Calculations on BaGaP2N5 in P212121 with r2SCAN+rVV10 yield a shear modulus of 77 GPa and a Young's modulus of elasticity of 201 GPa.

Calculations on trigonal LiPtGa in P$\bar{3}$m1 with PBEsol yield a shear modulus of 43 GPa and a Young's modulus of elasticity of 115 GPa.

With r2SCAN, we obtain for monoclinic In$_3$SnSi$_4$O$_{14}$ in P2 a shear modulus of 61 GPa and a Young's modulus of elasticity of 162 GPa.

Calculations on LiAu7 in Fm-3m with r2SCAN yield a shear modulus of 14 GPa and a Young's modulus of elasticity of 40 GPa.

With r2SCAN+rVV10, we obtain for cubic BiRhSe in P2$_1$3 a shear modulus of 64 GPa and a Young's modulus of elasticity of 163 GPa.

With r2SCAN+rVV10, we obtain for rhombohedral RbPbF$_3$ in R3c a shear modulus of 5 GPa and a Young's modulus of elasticity of 15 GPa.

With r2SCAN, we obtain for rhombohedral Fe$_3$Co$_2$Ir$_3$ in R$\bar{3}$m a shear modulus of 108 GPa and a Young's modulus of elasticity of 281 GPa.

Calculations on rhombohedral SnBi$_3$Sb$_6$ in R3m with r2SCAN+rVV10 yield a shear modulus of 16 GPa and a Young's modulus of elasticity of 42 GPa.

With r2SCAN, we obtain for tetragonal CrNiAl$_2$ in P4/mmm a shear modulus of 77 GPa and a Young's modulus of elasticity of 191 GPa.

With r2SCAN, we obtain for Cs2MgTiMo4O16 in P-1 a shear modulus of 16 GPa and a Young's modulus of elasticity of 33 GPa.

With r2SCAN, we obtain for ZnTe a shear modulus of 25 GPa and a Young's modulus of elasticity of 65 GPa. In the lab, it shows a shear modulus of 23.4 GPa and a Young's modulus of 61.3 GPa (bulk sample, nanoindentation).

Calculations on AgBi8Cu7O8S8 in P-4m2 with r2SCAN+rVV10 yield a shear modulus of 39 GPa and a Young's modulus of elasticity of 103 GPa.